Calculated properties

monoclinic Sn₃SeS₂ (C2/m) / N12 / average volume per atom 24.9 Å^3/atom
NaCuSe (Cmcm), at 2 GPa / GGA-PBEsol / average volume per atom 19.8 Å^3/atom [measured: NaCuSe (P4/nmm) at ambient pressure: volume = 19.11 Å³/atom (diffraction)]
tetragonal CsKS (P4/nmm) / GGA-PBEsol / average volume per atom 34.7 Å^3/atom
Cu5InTe (P4/mmm) / optB86b-vdW / average volume per atom 16.0 Å^3/atom
orthorhombic HfZr₂Pt₃Ni₃Zn₃ (Imm2) / r2SCAN meta-GGA / average volume per atom 15.2 Å^3/atom
monoclinic Sb₂Se₂BrCl (Pm) / PET-OMat-S+D3(BJ) (machine-learned potential) / average volume per atom 28.9 Å^3/atom
monoclinic Sn₂Ge₃S₂Te₃ (Cm) / GGA-PBEsol / average volume per atom 25.3 Å^3/atom
tetragonal Fe₃RuPt₄ (I4/mmm) / HSE06 hybrid DFT (remark: not the ground state) / average volume per atom 14.3 Å^3/atom